{"formula": "Bi1 Na1 S2", "sg": "I4_1/amd, No. 141", "xc": "N12", "mean atomic volume [A^3/atom]": 24}
{"formula": "CoNiGeSi3", "sg": "R3m", "xc": "vdW-DF2", "average DOS within approximately ±0.2 eV of the Fermi level [states/eV per atom]": 0.282}
{"formula": "CdAt2", "sg": "R-3m", "case": "at 1.5 GPa", "xc": "DFT-LDA", "theoretical lowest direct band-gap energy E_dir [eV]": 1.277}
{"formula": "Hf1 Pt1 Se6 Zr1", "sg": "P3m1, No. 156", "case": "+1.12% [11-20]/[1-100] shear strain", "xc": "HSEsol", "theoretical lowest direct band-gap energy E_dir [eV]": 1.337}
{"formula": "C6 Nb1 Ta2 Ti3", "sg": "P-3m1, No. 164", "xc": "HSE06 hybrid DFT", "theoretical energy band gap [eV]": 0.0}
{"formula": "Rh1 Sb1 V1", "sg": "F-43m, No. 216", "case": "at a pressure of 5 GPa", "xc": "r2SCAN meta-GGA", "lattice parameter a [Å]": 5.985, "ρ_calc [g/cm³]": 8.539, "mean distance to the closest neighbouring atom [Å]": 2.592, "min. V–1NN distance [Å]": 2.592, "longest V–X distance (X = first-shell neighbor) [Å]": 2.592, "relative volume change [%]": -2.976}
{"formula": "Ti", "sg": "P6/mmm", "case": "+2.4% uniaxial strain along [1-100]", "xc": "PET-MAD-S 1.6 (machine-learned potential)", "total energy per atom referenced to zero strain [meV/atom]": 4.300, "tension-positive uniaxial stress [GPa]": 3.325}
{"formula": "Na1 O6 Pb2 Ru1", "sg": "R3, No. 146", "xc": "MACE-MPA-0 (machine-learned potential)", "shear modulus (VRH average) [GPa]": 23.53, "Young's modulus E in the Hill approximation [GPa]": 60.85, "C11 [GPa]": 102.2, "C12 [GPa]": 46.41, "C13 [GPa]": 28.58, "C33 [GPa]": 56.51}
{"formula": "Ga5 Hf1 Sc2", "sg": "I4mm, No. 107", "xc": "PET-OMat-S (machine-learned potential)", "C44 [GPa]": 16.77, "Poisson's ratio (Hill)": 0.367, "speed of sound (longitudinal, polycrystalline) [km s⁻¹]": 4.104, "S-wave velocity of the polycrystalline material [km s⁻¹]": 1.882, "Debye temperature from elastic constants [K]": 239.6}
{"formula": "Bi2 Cu1 Ni1", "sg": "P-3m1, No. 164", "xc": "HSE06 hybrid DFT", "Debye temperature from elastic constants [K]": 210.6}
{"formula": "Sn3SeS", "sg": "Cmcm", "xc": "r2SCAN meta-GGA", "remark": "without LO-TO splitting", "highest phonon wavenumber at q = 0 (without LO–TO splitting) [cm^-1]": 212}
{"formula": "Mo1 Se2 Te2 Ti1", "sg": "P2/m, No. 10", "xc": "rVV10", "remark": "without LO-TO splitting", "highest phonon wavenumber at q = 0 (without LO–TO splitting) [cm^-1]": 278}
{"formula": "Ca3MgF8", "sg": "Immm", "case": "on the lattice of MgCd3F8", "xc": "r2SCAN meta-GGA", "mean distance to the closest neighbouring atom [Å]": 2.080, "mean bond length between the Ca site and its 6 nearest neighbours [Å]": 2.230}
{"formula": "Cu2 O3", "sg": "Fdd2, No. 43", "xc": "DFT (PBEsol)", "mean atomic volume [A^3/atom]": 10}
{"formula": "K1 P2 Rb1 Zn2", "sg": "P-3m1, No. 164", "xc": "HSE06 hybrid DFT", "theoretical lowest direct band-gap energy E_dir [eV]": 1.518}
{"formula": "Ni2 Te1", "sg": "Cmcm, No. 63", "case": "biaxially strained by +1.5% in the (010) plane", "xc": "r2SCAN+rVV10", "frequency of the lowest Γ-point optical mode (negative values denote imaginary frequencies) [cm^-1]": 78.92}
{"formula": "In2 S1 Te1", "sg": "P1, No. 1", "xc": "rVV10", "mean atomic volume [A^3/atom]": 30}
{"formula": "C3 Si2 Zr1", "sg": "P3m1, No. 156", "xc": "DFT (PBEsol)", "remark": "without LO-TO splitting", "highest phonon wavenumber at q = 0 (without LO–TO splitting) [cm^-1]": 887}
{"formula": "C1 Mg1 Ta3", "sg": "Pm-3m, No. 221", "xc": "DFT (PBEsol)", "E_form [eV atom⁻¹]": 0.0}
{"formula": "Al3 As1 P2", "sg": "P3m1, No. 156", "case": "at a pressure of 1 GPa", "xc": "DFT (PBEsol)", "theoretical lowest direct band-gap energy E_dir [eV]": 2.365}
{"formula": "Cd4 S1 Se2 Te1", "sg": "Cmmm, No. 65", "xc": "SevenNet-l3i5 (machine-learned potential)", "remark": "without LO-TO splitting", "highest phonon wavenumber at q = 0 (without LO–TO splitting) [cm^-1]": 183}
{"formula": "As1 Au1 La1 Na1", "sg": "F-43m, No. 216", "xc": "PET-OMat-S (machine-learned potential)", "remark": "without LO-TO splitting", "highest phonon wavenumber at q = 0 (without LO–TO splitting) [cm^-1]": 164}
{"formula": "N2 Si1 Zn1", "sg": "R3m, No. 160", "case": "biaxially strained by -1.5% in the (10-10) plane, cell otherwise fixed", "xc": "PET-OMat-S+D3(BJ) (machine-learned potential)", "total energy per atom referenced to zero strain [meV/atom]": 6.609, "mean in-plane stress σ∥ (positive = tensile) [GPa]": -6.987}
{"formula": "Ag2 Mg1 Zn1", "sg": "P4/mmm, No. 123", "xc": "TM", "mean atomic volume [A^3/atom]": 16, "observed": "Ag2 Mg1 Zn1 (Fm-3m): volume = 16.78 Å³/atom (diffraction)"}
{"formula": "Ga1 In2 Se1 Te2", "sg": "P-3m1, No. 164", "xc": "optPBE-vdW", "E_form [eV atom⁻¹]": -0.3}
{"formula": "Ba1 Pt1 Zn3", "sg": "I4mm, No. 107", "xc": "r2SCAN meta-GGA", "mean atomic volume [A^3/atom]": 21}
{"formula": "Ag2 Cd1 Pt1", "sg": "P4mm, No. 99", "xc": "MS0", "mean atomic volume [A^3/atom]": 17}
{"formula": "Bi2 In3 P2 Tl1", "sg": "C2, No. 5", "xc": "r2SCAN meta-GGA", "mean atomic volume [A^3/atom]": 32}
{"formula": "B1 Cs3 S3", "sg": "P6_3/m, No. 176", "xc": "DFT (PBEsol)", "mean atomic volume [A^3/atom]": 49, "observed": "B1 Cs3 S3 (P21/c): volume = 33.02 Å³/atom (diffraction)"}
{"formula": "Ag2 Na1 Nb1 Se4", "sg": "I-42m, No. 121", "case": "in the unit cell of K2NaNbSe4", "xc": "SevenNet-0 (machine-learned potential)", "frequency of the lowest Γ-point optical mode (negative values denote imaginary frequencies) [cm^-1]": -69.86}
{"formula": "Ca2 Li1 O1 P1", "sg": "P4/mmm, No. 123", "xc": "PBEsol+D3", "C33 [GPa]": 137.2, "C44 [GPa]": 55.16, "Poisson's ratio (Hill)": 0.182, "speed of sound (longitudinal, polycrystalline) [km s⁻¹]": 7.640, "S-wave velocity of the polycrystalline material [km s⁻¹]": 4.765, "Debye temperature from elastic constants [K]": 612.7}
{"formula": "D019 WCo3", "sg": "P63/mmc", "case": "-1% biaxial strain in the (0001) plane", "xc": "r2SCAN meta-GGA", "εzz (z normal to the (0001) plane) [%]": 0.592}